Crystal & Symmetry & Case & Method & Remark & Result & experiment \\
\hline
CdHg3Se3Te & R3m & - & Stillinger-Weber (force field) & without LO-TO splitting & highest-frequency Γ mode without LO–TO splitting 228 cm-1 & - \\
ZrZn2Ga & I4/mmm & - & PBEsol & - & density of electronic states g(E) within roughly 0.2 eV on either side of the Fermi level 0.546 states/eV per atom; ⟨vF⟩ 5.853 10⁵ m/s; G_VRH 40.07 GPa; Hill-averaged Young's modulus 106.4 GPa; single-crystal elastic constant C11 171.2 GPa; single-crystal elastic constant C12 90.14 GPa & - \\
ZrWVN2 & Cc & - & PBEsol & - & lowest zone-centre optic mode frequency (negative when imaginary) 140.4 cm-1; electron-phonon coupling constant λ 0.518; electron mean free path λ (300 K) 3.284 nm & - \\
W2Ga & Fmmm & - & HSE06 & doubtful: the average over energy may be far from the value at the Fermi level itself, and can even change the other way & density of electronic states g(E) within roughly 0.4 eV on either side of the Fermi level 0.538 states/eV per atom & - \\
orthorhombic cadmium diphosphide & - & - & r²SCAN+D3(BJ)-ATM & - & average ε∞ 8.759; direction-averaged n(0) 2.959 & CdP2 (P43212): refractive index = 3.422 (single crystal, at 632.8 nm, in the basal plane, 293 K); CdP2 (tetragonal): electronic permittivity = 8.1 (single crystal, in the basal plane, 300 K, infrared reflectivity oscillator fit) \\
MgCdZn3SSe4 & Cm & - & HSE06 & - & calculated VBM–CBM gap 2.47 eV & - \\
GeSb4Se7 & P-3m1 & shear strain of +4.5% between the [1-100] and [0001] directions & r²SCAN+rVV10 & - & average nearest-neighbor distance 2.790 Å; d_min(Sb–first shell) 2.768 Å; distance from antimony to the furthest atom in its first coordination sphere 3.001 Å & - \\
MgTi5 & P-6m2 & under an applied pressure of 15 GPa & r²SCAN+D3(BJ)-ATM & - & volume per atom 15.7 Å^3/atom & - \\
Ga3AlAsSb3 & Pmm2 & - & HSE06 & - & volume per atom 27.4 Å^3/atom & - \\
Sr2OIBr & Ima2 & -0.75% biaxial strain in the (100) plane & r2SCAN & - & static relative permittivity 10.6 & - \\
Co4PtAl5 & P4/mmm & shear strain of +2.25% between the [110] and [001] directions & MACE-MPA-0 (machine-learned potential) & - & strain energy per atom 2.261 meV per atom; shear component of the stress tensor 2.646 GPa & - \\
Li3PTeSe3 & Cm & - & BLYP & - & calculated lowest direct band-gap energy E_dir 1.385 eV & - \\